Simulation summary

- CeIn$_{3}$ (Pm$\bar{3}$m): r2SCAN meta-GGA a-axis length 4.701 angstrom; vs expt.: a = 4.687 Å
- LuNiC2 (Amm2): r²SCAN0 a-axis length 3.463 angstrom, b-axis lattice constant 4.423 angstrom, unit-cell parameter c 5.935 angstrom; vs expt.: a = 3.45, b = 4.479, c = 5.986 Å (295 K, powder X-ray diffraction, on the paper's own axes)
- A-type Pr$_{2}$O$_{3}$ (P$\bar{3}$m1): DFT (PBE) a-axis length 3.907 angstrom, unit-cell parameter c 6.150 angstrom; vs expt.: a = 3.85, c = 6 Å (A-type (hexagonal La2O3 type))
- UAs$_{2}$ (P4/nmm): RPBE a-axis length 3.995 angstrom, unit-cell parameter c 8.156 angstrom; vs expt.: a = 3.962, c = 8.134 Å